Computed values

PET-OMat-S (machine-learned potential) run on FeGa3 (P42/mnm) finished: E_form = -0.23 eV atom⁻¹; vs experimental value: formation enthalpy -99.2 kJ/mol (powder, 298 K, direct synthesis calorimetry)
DFT (LDA) run on rhombohedral N2 Si1 Ti1 (#166) (remark: doubtful: it includes the strain energy of another functional's geometry) finished: E_form = -1.37 eV atom⁻¹
DFT-PBE run on CaF2-type NiSi2 finished: E_form = -0.35 eV atom⁻¹; vs experimental value: formation enthalpy -0.303 eV/atom (thermochemical value of Oelsen and Samson-Himmelstjerna)
DFT (LDA) run on tetragonal LaOBiS2 finished: E_form = -1.88 eV atom⁻¹
PET-MAD-S 1.6 (machine-learned potential) run on trigonal Al1 N3 Sc1 Y1 (#156) finished: E_form = -1.74 eV atom⁻¹
DFT-PBEsol run on monoclinic ordered Hf0.125Zr0.875C (#12) finished: E_form = -0.95 eV atom⁻¹
DFT (LDA) run on monoclinic Mg1 O6 Sn5 (#8) (remark: doubtful: it includes the strain energy of another functional's geometry) finished: E_form = -1.77 eV atom⁻¹
MACE-MPA-0 (machine-learned potential) run on triclinic ordered Si0.5Ge1.5N2O (#1) finished: E_form = -0.91 eV atom⁻¹
DFT-PBE run on monoclinic Ga1 O3 Sc1 (#12) (remark: doubtful: it includes the strain energy of another functional's geometry) finished: E_form = -2.68 eV atom⁻¹
DFT-PBE run on orthorhombic NiSi (#62) (remark: doubtful: it includes the strain energy of another functional's geometry) finished: E_form = -0.49 eV atom⁻¹; vs experimental value: formation enthalpy -20.6 kcal/mol (298 K)
DFT-PBEsol run on In2GaAlSb4 (P3m1) finished: E_form = -0.06 eV atom⁻¹
PET-OMat-S (machine-learned potential) run on Li3MgAg4 (Im-3m) finished: E_form = -0.24 eV atom⁻¹
BLYP run on hexagonal Hf1 N1 (#194) (remark: doubtful: it includes the strain energy of another functional's geometry) finished: E_form = -1.58 eV atom⁻¹; vs experimental value: Hf1 N1 (B1, Fm-3m): formation enthalpy -1.91 eV/atom (298 K)
DFT-r2SCAN run on Ba2CaMoO6 (Fm-3m) finished: E_form = -2.99 eV atom⁻¹
DFT-PBE run on trigonal Li6 Nb1 O6 Ta2 (#162) (remark: doubtful: it includes the strain energy of another functional's geometry) finished: E_form = -1.67 eV atom⁻¹
DFT-r2SCAN run on orthorhombic BaCl2 (#62) finished: E_form = -2.93 eV atom⁻¹; vs experimental value: formation enthalpy -860.1 kJ/mol (298.15 K)
DFT-PBEsol run on ZnSiPAs (Cc) finished: E_form = -0.24 eV atom⁻¹
SevenNet-0 (machine-learned potential) run on hexagonal Re1 Ru3 (#194) finished: E_form = -0.10 eV atom⁻¹
PET-MAD-S 1.6 (machine-learned potential) run on orthorhombic ordered TaAs0.5P0.5 (#44) finished: E_form = -0.82 eV atom⁻¹
AM05 run on orthorhombic Fe5 Ni4 Pt1 (#47) (remark: doubtful: it includes the strain energy of another functional's geometry) finished: E_form = -0.04 eV atom⁻¹
PBEsol+D3(BJ) run on trigonal As1 B1 In1 P1 (#156) (remark: doubtful: it includes the strain energy of another functional's geometry) finished: E_form = 0.18 eV atom⁻¹
DFT-PBEsol run on cristobalite-type GeO2 (#92) (remark: doubtful: it includes the strain energy of another functional's geometry) finished: E_form = -1.62 eV atom⁻¹; vs experimental value: GeO2 (P3121): formation enthalpy -550 kJ/mol (298 K, thermochemical tables)
DFT-PBEsol run on Al3GaO6 (Cm) finished: E_form = -2.83 eV atom⁻¹
MACE-MPA-0 (machine-learned potential) run on BaSrZr2O6 (Amm2) finished: E_form = -3.37 eV atom⁻¹
DFT-PBE run on cubic N3 P1 Y4 (#221) finished: E_form = -1.43 eV atom⁻¹
MACE-MPA-0 (machine-learned potential) run on orthorhombic ordered Cs0.5Rb0.5PbCl1.5I0.5Br (#25) finished: E_form = -1.47 eV atom⁻¹
DFT-PBE run on CsRbCd2F6 (Fm-3m) finished: E_form = -2.45 eV atom⁻¹
DFT-PBE run on monoclinic Al6 As2 P1 Sb3 (#6) finished: E_form = -0.31 eV atom⁻¹
DFT-r2SCAN run on BiRuO3 (R3c) (remark: doubtful: it includes the strain energy of another functional's geometry) finished: E_form = -1.09 eV atom⁻¹
DFT-r2SCAN run on 2H-SiC (#186) finished: E_form = -0.36 eV atom⁻¹; vs experimental value: SiC (cubic, F-43m): formation enthalpy -66.9 kJ/mol (298 K)
DFT-PBEsol run on ordered In0.5Ga0.5Se0.5S0.5, 2D form finished: E_form = -0.53 eV atom⁻¹
DFT-PBEsol run on orthorhombic Al1 In1 N5 Sc2 Y1 (#44) finished: E_form = -1.33 eV atom⁻¹